When CaF2 (calcium fluoride) in Fm-3m is calculated with PBEsol, the static dielectric constant is 7.8. Measurements on it find a static permittivity of 6.8 (fluorite).

We ran GW (G₀W₀@PBE) on Al2SeS in P-6m2 and found that its calculated band gap is 2.20 eV.

We ran LDA on PtSSe in P63mc (at 1 gigapascals) and found that its density of states within about 0.2 eV of the Fermi level is 0.589 states/eV per atom.

When cubic zirconium oxysulfide is calculated with PET-MAD-S 1.6 (machine-learned potential), the volume is 15.6 Å³/atom. In experiments on it, the volume is 15.40 Å³/atom (diffraction).